Task: estimate the DFT-PBEsol result for α-CsCl (space group Pm-3m).
Answer: a-axis lattice constant 4.063 Å, crystallographic density Dx 4.169 g/cm³ and nearest-neighbor distance averaged over all atoms 3.518 Å
Measurements on it find a = 4.118 Å (CsCl type) and a density of 3.988 g/cm³ (CsCl type).

Task: estimate the DFT-PBEsol result for CsAu (space group Pm-3m, cubic) (at 1.5 GPa).
Answer: a-axis lattice constant 4.041 Å, crystallographic density Dx 8.303 g/cm³, nearest-neighbor distance averaged over all atoms 3.499 Å, shortest Cs–neighbor distance in the first coordination shell 3.499 Å, maximum first-shell bond length around cesium 3.499 Å and volume change -7.690 %
In experiments on CsAu (CsCl type, Pm-3m) at ambient pressure, a = 4.262 Å. In experiments on CsAu (CsCl type, Pm-3m) at ambient pressure, the density is 7.065 g/cm³.

Q: What does DFT-PBEsol give for cubic BAs (space group F-43m) (+1.2% uniaxial strain along [111])?
A: The a-axis lattice constant is 4.793 Å, the crystallographic density Dx is 5.173 g/cm³, the nearest-neighbor distance averaged over all atoms is 2.071 Å, the shortest B–neighbor distance in the first coordination shell is 2.071 Å, the maximum first-shell bond length around boron is 2.087 Å and the avg. transverse strain εT is -0.125 %.
Experiment gives unstrained BAs (F-43m) a = 4.777 Å. Experiment gives unstrained BAs (zincblende, F-43m) a density of 5.22 g/cm³ (300 K).

Task: estimate the DFT-PBEsol result for Zr2N2S (space group P-3m1, trigonal).
Answer: a-axis lattice constant 3.592 Å, cell length c 6.367 Å, crystallographic density Dx 5.661 g/cm³, nearest-neighbor distance averaged over all atoms 2.256 Å, shortest S–neighbor distance in the first coordination shell 2.798 Å and maximum first-shell bond length around sulfur 3.114 Å
In the lab, it shows a = 3.605, c = 6.421 Å (powder, diffraction).